According to r2SCAN, tetragonal Ba4CoFeN4 (space group P4/mmm) has a calculated density of 5.47 g/cc, an energy above the convex hull of competing phases of 139 meV atom⁻¹, a crystal binding energy relative to isolated atoms of 4.22 eV/atom and a total density of states (TDOS) at EF of 0.27 per eV per atom.
According to r2SCAN, orthorhombic YNiHfN3 (space group Cmcm) has a formation energy of -1.36 eV/atom.
Experiment gives ScSb (Fm-3m) a formation enthalpy of -224 kJ/mol, or -1.161 eV/atom (298 K, direct synthesis calorimetry). According to r2SCAN, hexagonal scandium antimonide (space group P63/mmc) has a formation energy of -1.12 eV/atom.
Experiment gives MnO (Fm-3m) a Young's modulus of 176 GPa (polycrystal, 298 K). Experiment gives MnO (rock salt, Fm-3m) a shear modulus of 68.9 GPa (303 K, Hill average of single-crystal constants, resonance). At the r²SCAN+U level, orthorhombic manganese(II) oxide (space group Pca21) shows a shear modulus G of 24 GPa and an E-modulus of 67 GPa.
At the r2SCAN level, monoclinic ordered Mg0.25Zn0.75S (space group C2) shows a formation energy of -0.98 eV/atom.
According to r2SCAN, hexagonal PrPtSi (space group P-6m2) (spin polarisation off) has a volume per atom of 21.9 A^3/atom.
According to r2SCAN, the cubic PaRu3B(310) surface (space group Pm-3m) has a surface energy of 2.62 J m-2.
At the r2SCAN level, monoclinic In2MoO6 (space group P2/c) shows a volume per atom of 12.1 A^3/atom.
At the HSE06 level, triclinic K14(Se3)(PO4)4 (space group P1) shows a calculated Eg (direct) of 2.22 eV and a calculated energy gap including spin-orbit interaction of 2.00 eV.
At the r2SCAN level, Li4MoO4 (space group Cmcm) shows a max. atomic moment of 0.91 Bohr magnetons, a magnetisation μ0M of 0.00 T and a ferromagnetic stabilization energy relative to the lowest competing magnetic order of -20 meV per magnetic atom.
When Rb3AuO (Pm-3m) is measured, the volume is 33.29 Å³/atom (diffraction). According to r2SCAN, orthorhombic rubidium auride oxide (space group Pnma) has a volume per atom of 32.3 A^3/atom.
According to r²SCAN+rVV10, Ca2OCl2 (space group R-3m) has a calculated density of 2.67 g/cc, an energy above the convex hull of competing phases of 169 meV atom⁻¹ and a crystal binding energy relative to isolated atoms of 4.83 eV/atom.
At the G0W0@HSE06 level, orthorhombic LaMnAsTe (space group Pmmn) (start: HSE06) shows a HSE06+G0W0 band gap of 0.81 eV, a minimum direct quasiparticle gap within a single spin channel (G_0W_0, HSE06 starting point) of 1.19 eV, a splitting between majority- and minority-spin conduction band edges in HSE06-based G0W0 of 0.00 eV and a VBM spin splitting (G0W0, HSE06 starting point) of 0.00 eV.
According to r2SCAN, cubic Nb3Zn (space group Pm-3n) has a bulk modulus B0 of 168 GPa.
According to HSE06, tetragonal BaMgMnN2 (space group P4/nmm) has a calculated energy band gap of 0.47 eV.
According to r2SCAN, trigonal NbV3Cr4Al4 (space group P-3m1) has a shear modulus G of 86 GPa and an E-modulus of 209 GPa.
According to r2SCAN, the rhombohedral Mn3PdF8(12-32) surface (space group R-3) (remark: may be polar) has a surface energy of 0.68 J m-2.
According to HSE06, trigonal MoP2S2 (space group P-3m1) has a calculated energy band gap of 1.15 eV.
At the HSE06 level, LaFeN2 (space group I-42d) shows a calculated energy band gap of 2.01 eV.
According to r²SCAN+rVV10, orthorhombic YAu3S3 (space group Fddd) has a magnetization M of 0.00 Bohr magnetons per atom.
At the r2SCAN level, orthorhombic AlBN2 (space group Pmc21) shows a magnetization M of 0.00 Bohr magnetons per atom.
At the r2SCAN level, orthorhombic FeAlGe2 (space group Cmce) shows a formation energy of 0.09 eV/atom.
At the r²SCAN+rVV10 level, monoclinic Ga3Br5 (space group C2/m) shows a formation energy of -0.71 eV/atom.
According to r2SCAN, trigonal Sr2Ga3Si4 (space group P-3m1) has a formation energy of -0.29 eV/atom.